First-principles data

According to MACE-MPA-0+D3(BJ) (machine-learned potential), monoclinic SnGe2As3 (Cm) has a formation enthalpy of -0.01 eV atom⁻¹.

At the HSE12s level, cubic ScMnCo4 (F-43m) shows a calculated electronic band gap of 0.00 eV.

According to PET-OMat-S (machine-learned potential), trigonal CuAsTe (P-3m1) has a bulk modulus of 56 GPa.

According to rVV10, trigonal Ti3SeO5 (P31m) (remark: doubtful) has an electron effective mass of 2.13 m₀.

At the r2SCAN level, CeIrGa3 (Fmm2) shows an average DOS within approximately ±0.4 eV of the Fermi level of 1.483 states/eV per atom.

At the PBEsol level, hexagonal Pt2AsTe (P-6m2) shows a cell volume per atom of 19.6 Å^3/atom.

According to HSE06+BSE, Cs2RbTlF4 (P2/m) has a binding energy Eb of the lowest-energy direct exciton of 1.384 eV, an EX (lowest bright state) of 4.195 eV and a n_BSE(589 nm) of 1.791.

According to PET-OMAD-S (machine-learned potential), GaAl3N3As (P3m1) (-0.8% biaxial strain in the (0001) plane) has a lowest zone-center optical phonon frequency (negative if imaginary) of 82.38 cm-1.

According to rVV10, HfSTe (P-6m2) has a crystal density of 7.096 g/cm³, a mean NN distance of 2.767 Å, an a-axis lattice constant of 3.703 Å, a cell length c of 13.33 Å and a mean distance between the hafnium site and the 6 closest atoms of 2.767 Å.

At the PBEsol level, hexagonal La2O3 (P-3m1) ([1-100]–[0001] shear strain: +3.6%) shows a ΔE vs. the undeformed cell of 4.251 meV per atom and a shear stress of 2.386 GPa.

According to optPBE-vdW, tetragonal TaNbPt4Al6 (I4/mmm) has a calculated electronic band gap of 0.00 eV.

According to HSE06, monoclinic Ag4Cd2Si2SeS7 (Pm) has a formation enthalpy of -0.57 eV atom⁻¹.

According to SevenNet-l3i5 (machine-learned potential), monoclinic Al2Si2O7 (C2/m) has a cell volume per atom of 10.0 Å^3/atom.

According to HSE06, tetragonal ScAl2N3 (I-4m2) (uniaxially strained by -2.25% along [100], zero transverse strain) has a calculated minimum direct band gap of 3.537 eV.

According to HSE06, monoclinic Sr2CaSnTe2Se2 (P2/m) has a calculated electronic band gap of 2.30 eV.

According to PBEsol, orthorhombic VFe2 (Immm) (remark: doubtful) has a VRH Poisson's ratio of 0.303, a longitudinal sound velocity vl (polycrystalline) of 6.572 km/s, a transverse wave speed cT in a polycrystalline solid of 3.492 km/s and an elastic-constant Debye temperature TD of 516.0 K.

At the GFN1-xTB (tight binding) level, tetragonal InGa2P3 (I-4m2) ((001)-plane biaxial strain: +1.2%) shows a lowest zone-center optical phonon frequency (negative if imaginary) of 68.36 cm-1.

At the PBEsol level, SrYZn (P4/nmm) shows a lowest zone-center optical phonon frequency (negative if imaginary) of 65.67 cm-1.

At the r2SCAN+rVV10 level, monoclinic La2Pb2SO3Cl2 (Pm) shows a cell volume per atom of 23.4 Å^3/atom.

According to r2SCAN, monoclinic Ta2VFe2Co (C2/m) (remark: doubtful) has a magnetization M of 0.85 μB/atom.

According to PET-OMat-S+D3(BJ) (machine-learned potential), monoclinic Mg4NbBiN6 (Cm) has a bulk modulus of 115 GPa.

According to PBEsol, beta-Sn (+2.4% biaxial strain in (100), no Poisson relaxation) has a dimensionless electron–phonon coupling λel-ph of 0.993 and an electron mean free path at 300 K of 6.923 nm. Measurements on unstrained Sn (I41/amd) find an electron–phonon coupling constant of 0.6 (by McMillan's formula, inverted McMillan formula from Tc and the Debye temperature).

According to LMBJ, monoclinic PbCO2Cl (C2/m) has a calculated electronic band gap of 4.27 eV.

According to MS1, B19 WIr ((100)-plane biaxial strain: -1.5%) has an average DOS within approximately ±0.2 eV of the Fermi level of 0.562 states/eV per atom, a mean Fermi velocity ⟨vF⟩ of 6.222 10⁵ m/s, a ΔE vs. the undeformed cell of 16.45 meV per atom and an average in-plane stress (tensile positive) of -12.49 GPa.